Simulation summary

compound	symmetry	system	theory	remark	result	measured
B1 BiLa	-	-	HISS	-	density of states N(E) averaged over approximately EF ± 0.4 eV 0.091 states/eV per atom	-
tetragonal Al4MgPt5	P4/mmm, no. 123	-	LDA	-	mean atomic volume 14 Å³/atom	-
rhombohedral CoF6Ga	R-3, no. 148	-	PET-OMat-S (machine-learned potential)	without LO-TO splitting	highest phonon wavenumber at q = 0 (without LO–TO splitting) 624 cm⁻¹	-
monoclinic C6F4I2	P21/c, no. 14	under biaxial strain of -1% in the (001) plane	r2SCAN+D3(BJ)	-	conduction-band effective mass 0.78 mₑ	-
MnCo5Ga6	Cmmm	-	r2SCAN	doubtful	mean atomic volume 12 Å³/atom	-
tetragonal Hf9Ni11	I4/m, no. 87	at p = 6 GPa	HSE12s	-	density of states N(E) averaged over approximately EF ± 0.4 eV 0.453 states/eV per atom	-
cubic Fe3Ge	Pm-3m, no. 221	-	PBEsol	-	mean atomic volume 12 Å³/atom	Fe3Ge (P63/mmc): volume 12.21 Å³/atom (diffraction)
rhombohedral AlFe3Mn2S8	R-3m, no. 166	-	HSE06	-	largest on-site spin moment 4.303 μ_B	-
In5N3As2	I4/mmm	at 6 GPa	PBEsol	-	theoretical bandgap energy 0.0 eV	-
rhombohedral AgInSeTe	R3m, no. 160	-	TM	-	theoretical bandgap energy 0.0 eV	-
tetragonal O6Pb2SnZr	P4/mmm, no. 123	-	evGW@r2SCAN	-	theoretical bandgap energy 2.6 eV	-
cubic Cu6GeSe8W	F-43m, no. 216	-	PET-OMAD-S (machine-learned potential)	without LO-TO splitting	highest phonon wavenumber at q = 0 (without LO–TO splitting) 286 cm⁻¹	-
rhombohedral CdO6Sc2Sn	R3, no. 146	-	PBEsol	without LO-TO splitting	highest phonon wavenumber at q = 0 (without LO–TO splitting) 635 cm⁻¹	-
tetragonal CdHgS8Si2Tl4	P-42m, no. 111	-	GW (G₀W₀@r2SCAN)	-	strong optical absorption onset E_onset at 10 μm⁻¹ 2.967 eV; optical reflectance for 589 nm light 22.19 %; refractive index at 589 nm 2.781; refractive index at 193 nm 2.190; k at 193 nm 2.036	-
trigonal S6Se4Sn3Ta2	P3m1, no. 156	-	HSE06	doubtful: it includes the strain energy of another functional's geometry	E_form -0.6 eV per atom	-
hexagonal AsMnRh	P-62m, no. 189	uud state	AM05	-	density of states N(E) averaged over approximately EF ± 0.2 eV 0.915 states/eV per atom; spin polarisation near the Fermi level -4.16 %; largest on-site spin moment 3.301 μ_B; energy relative to the solution from a ferromagnetic initial guess 183.5 meV per Mn atom	AsMnRh (P-62m): ordered moment 3.55 μB (for Mn, roughly, at 6 K, by neutron diffraction)
trigonal Ag2Cu7	P-31m, no. 162	+4.5% [0001]/[1-100] shear strain	HSE06	-	theoretical bandgap energy 0.0 eV	-
cubic Bi2HgSn	Pm-3m, no. 221	-	r2SCAN+SOC	-	density of states N(E) averaged over approximately EF ± 0.4 eV 0.497 states/eV per atom	-
tetragonal Ba2OsP2	I4/mmm, no. 139	-	AM05	-	density of states N(E) averaged over approximately EF ± 0.2 eV 0.521 states/eV per atom; spin polarisation near the Fermi level -31.62 %; largest on-site spin moment 0.174 μ_B	-
post-perovskite Fe2O3	-	under biaxial strain of -0.8% in the (001) plane	MACE-MPA-0 (machine-learned potential)	-	mean atomic volume 10 Å³/atom	unstrained Fe2O3 (R-3c): volume 10.04 Å³/atom (diffraction)
tetragonal Al6CoLa	P4/mmm, no. 123	-	PBEsol	-	wavenumber of the lowest-lying optical phonon at the Brillouin zone centre (negative if imaginary) 86.53 cm⁻¹	-
trigonal In2O	P-3m1, no. 164	-	r2SCAN	-	calculated density 6.645 g/cm^3; mean distance to the closest neighbouring atom 2.423 Å; cell parameter a 3.202 Å; c lattice constant 6.913 Å; mean distance between the indium site and the 3 closest atoms 2.423 Å	In2O (phase not stated): density 6.99 g/cm³
orthorhombic GeNbO4	Cmmm, no. 65	-	r2SCAN	-	E_form -2.3 eV per atom	-
ZrTiO4	P-421m	+2% uniaxial strain along [001]	rigid-ion Morse (force field)	-	strain energy Es 5.759 meV atom⁻¹; applied uniaxial stress (σ > 0 for tension) 7.854 GPa	-
orthorhombic Br4CdNa2	Cmmm, no. 65	-	HSE06	-	mean atomic volume 30 Å³/atom	-
orthorhombic MoTe8TiW2	Pmm2, no. 25	-	HSE06	doubtful: it includes the strain energy of another functional's geometry	E_form -0.3 eV per atom	-
orthorhombic N2SiZn	-	-	r2SCAN	-	mh* (harmonic average over directions) 1.178 mₑ	-
monoclinic Cl3F3SiSn	C2/m, no. 12	-	DD-r2SCANH	-	theoretical bandgap energy 6.6 eV	-
cubic FeHfO6Sr2	Fm-3m, no. 225	-	CHGNet 0.3.0 (machine-learned potential)	-	bulk modulus B 120 GPa	-
monoclinic Bi4LaO9Sc	Cm, no. 8	-	BEEF-vdW	-	theoretical bandgap energy 2.2 eV	-
monoclinic Co5MoPtTa	C2, no. 5	-	r2SCAN	doubtful	configurational energy (Amm2 ordering taken as zero) 0.314 meV atom⁻¹	-
Cd2HgS3	Cc	-	Stillinger-Weber (force field)	-	mean atomic volume 25 Å³/atom	-